Simulation summary

compound; space group; functional; remark; result; experiment
B21 W5; P63/m; LDA; -; "polycrystalline shear modulus G 258 GPa; isotropic Young's modulus 605 GPa; effective isotropic Poisson ratio 0.171"; -
thallium arsenic selenide; R3m; rev-vdW-DF2; -; "polycrystalline shear modulus G 6.66 GPa; isotropic Young's modulus 18.1 GPa; effective isotropic Poisson ratio 0.362; C11 29.6 GPa; C12 16.4 GPa; C13 18.5 GPa"; C11 33.9 GPa (acoustic velocity)
GdVO4; I41/amd; r2SCAN0; -; "polycrystalline shear modulus G 51.6 GPa; isotropic Young's modulus 138 GPa; effective isotropic Poisson ratio 0.336; C11 253 GPa; C12 45.3 GPa; C13 88.7 GPa"; -
α-antimony(III) telluride; -; SCAN; -; "polycrystalline shear modulus G 11.5 GPa; isotropic Young's modulus 27.9 GPa; effective isotropic Poisson ratio 0.215; C11 62.6 GPa; C12 18.2 GPa; C13 6.5 GPa"; shear modulus 18 GPa (polycrystal, 300 K, resonant ultrasound), Young's modulus 45 GPa (polycrystal, 300 K, resonant ultrasound)
rutile magnesium fluoride; P42/mnm; GGA-PBE; -; "polycrystalline shear modulus G 49.4 GPa; isotropic Young's modulus 125 GPa; effective isotropic Poisson ratio 0.271; C11 126 GPa; C12 78.5 GPa; C13 57.5 GPa"; shear modulus 53.9 GPa, Young's modulus 110 GPa, Poisson's ratio 0.269, C11 137 GPa (tetragonal, single crystal, 298 K), C12 87 GPa (tetragonal, single crystal, 298 K), C13 61.5 GPa (tetragonal, single crystal, 298 K)
chalcopyrite-type zinc silicon phosphide; -; r2SCAN+D3; -; "polycrystalline shear modulus G 60.7 GPa; isotropic Young's modulus 151 GPa; effective isotropic Poisson ratio 0.241; C11 153 GPa; C12 65.5 GPa; C13 71.1 GPa"; -
Ba1 O9 Si3 Ti1; P-6c2; HSE; -; "polycrystalline shear modulus G 62.4 GPa; isotropic Young's modulus 159 GPa; effective isotropic Poisson ratio 0.277; C11 195 GPa; C12 66.9 GPa; C13 82.2 GPa"; -
Bi2 Pb1 S4; Pnma; RPBE; it relaxed far from the starting structure; "polycrystalline shear modulus G 11.2 GPa; isotropic Young's modulus 27.9 GPa; effective isotropic Poisson ratio 0.250; C11 23.8 GPa; C12 6.2 GPa; C13 -1.8 GPa"; -